Simulation summary

2H-SiC in P63mc, No. 186 by PBE0@PBE → computed E_gap 3.82 eV [expt.: band gap = 3.33 eV (2H)]
rock-salt CsCl in Fm-3m by GW (G0W0 from PBE) → computed E_gap 7.59 eV [expt.: CsCl (Pm-3m): band gap = 8.3 eV]